Computed values

Task: estimate the GW (G₀W₀@PBE) result for TiPBr [P3m1] (-1.5% biaxial strain parallel to (0001)).
Answer: calculated minimum vertical band gap 1.803 eV

Q: What does PBEsol give for Si3As3N [P63/m] (+3% biaxial strain in the (0001) plane)?
A: The volume per atom is 20.9 Å³ per atom.

Q: What does PBEsol give for h-magnesium monoxide?
A: The ΔE relative to R3̄m is 4.80 meV atom⁻¹.

Q: What does PET-MAD-S 1.6 (machine-learned potential) give for InGaAlSb3 [P3m1]?
A: The polycrystalline shear modulus in the Voigt-Reuss-Hill approximation is 24.38 GPa, the aggregate Young's modulus Y (VRH) is 62.21 GPa, the elastic constant C11 is 82.42 GPa, the elastic constant C12 is 29.62 GPa, the elastic constant C13 is 25.11 GPa and the elastic constant C33 is 92.28 GPa.

Q: What does PBE+D3(BJ) give for tellurium-I (remark: without LO-TO splitting)?
A: The highest-frequency Γ mode without LO–TO splitting is 126 cm-1.
Measurements on it find a highest zone-centre phonon of 142 cm⁻¹ (crystalline tellurium, Raman scattering).

Task: estimate the LDA result for CaCdF₄ [P4/mmm] (-0.8% biaxial strain parallel to (100)).
Answer: hole eff. mass (directional harmonic avg.) 1.917 m_e, energy difference ΔE with respect to the unstrained lattice 0.851 meV atom⁻¹ and half-trace of the in-plane stress tensor (compression negative) -1.341 GPa

Q: What does PBEsol give for Ca₃Zr₃Sn₂C₂ [P4̄m2] (-1% biaxial strain parallel to (100))?
A: The c lattice constant is 9.276 angstrom, the mass density is 5.381 g cm⁻³, the mean NN distance is 2.484 angstrom, the distance from carbon to the closest atom in its first coordination shell is 2.197 angstrom, the longest C bond length in the first coordination shell is 2.440 angstrom and the lattice strain Δd/d0 of the (100) planes is 0.411 %.

Q: What does PBEsol give for IrMn [P4/mmm] (remark: not the ground state)?
A: The electronic DOS in a window of about ±0.2 eV centered on the Fermi energy is 0.975 states/eV per atom, the mean Fermi speed is 4.897 10⁵ m/s, the spin polarisation near the Fermi level is 15.58 % and the maximum atom-resolved spin moment is 1.157 μ_B.

Q: What does Stillinger-Weber (force field) give for Cd3SeTe2 [P3m1]?
A: The volume per atom is 31.8 Å³ per atom.

Task: estimate the LDA result for HgGeAsBi [R3m].
Answer: E_form 0.26 eV/atom

Task: estimate the GW (G₀W₀@PBE) result for Pb₂SnTiO₆ [R3m].
Answer: calculated minimum vertical band gap 3.709 eV

Task: estimate the LDA result for Ta₂RuNiSi₂ [R3̄m] (remark: doubtful).
Answer: electronic DOS in a window of about ±0.2 eV centered on the Fermi energy 0.254 states/eV per atom

Task: estimate the revTPSS result for B2 IrAl [Pm3̄m] (pressure: 8 GPa).
Answer: electronic DOS in a window of about ±0.2 eV centered on the Fermi energy 0.203 states/eV per atom and mean Fermi speed 4.238 10⁵ m/s

Task: estimate the LDA result for InBBi₂ [R3m] (fixed InBSb₂ cell).
Answer: electronic DOS in a window of about ±0.2 eV centered on the Fermi energy 0.236 states/eV per atom and mean Fermi speed 5.297 10⁵ m/s

Q: What does PET-OMAD-S (machine-learned potential) give for Ba₂YBiO₆ [Fm3̄m] (fixed Ba₂YNbO₆ cell)?
A: The longitudinal sound speed in the polycrystalline material is 5.876 km s⁻¹, the vt (polycrystal) is 3.250 km s⁻¹ and the θD^el is 438.1 K.

Task: estimate the PET-OMAD-S (machine-learned potential) result for In2GaN3 [P-3m1] (+2.25% biaxial strain in the (10-10) plane, other dimensions held) (remark: without LO-TO splitting).
Answer: highest-frequency Γ mode without LO–TO splitting 504 cm-1

Q: What does PBE+D3(BJ) give for defect chalcopyrite mercury gallium telluride?
A: The E_form is -0.27 eV/atom.

Q: What does r²SCAN give for L12 Fe₃Ga (remark: without LO-TO splitting)?
A: The highest-frequency Γ mode without LO–TO splitting is 306 cm-1.

Q: What does PBE give for cubic caesium silver indium chloride (remark: doubtful)?
A: The static dielectric constant κ is 11.3.

Task: estimate the PBE+U result for Cu₂FeF₄ [P4₁22].
Answer: volume per atom 14.6 Å³ per atom

Q: What does mBJ give for InAl₇N₈ [Cm]?
A: The hole eff. mass (directional harmonic avg.) is 1.191 m_e.

Task: estimate the r²SCAN result for barium zinc oxysulfide [Cmcm] (-1% strain applied along the [100] axis).
Answer: lattice parameter along the a axis 3.914 angstrom, cell parameter along the b axis 12.97 angstrom, c lattice constant 6.127 angstrom, mass density 5.353 g cm⁻³, mean NN distance 2.282 angstrom and distance from sulfur to the closest atom in its first coordination shell 2.316 angstrom
In the lab, BaZnOS (Cmcm) shows a = 3.962, b = 12.854, c = 6.117 Å (240 K, diffraction, on the paper's own axes).

Task: estimate the PBE result for TiCo₂NiSi₂ [Pmn2₁].
Answer: electronic DOS in a window of about ±0.4 eV centered on the Fermi energy 0.801 states/eV per atom

Task: estimate the MEAM (force field) result for CoMn [R3̄m].
Answer: volume per atom 11.5 Å³ per atom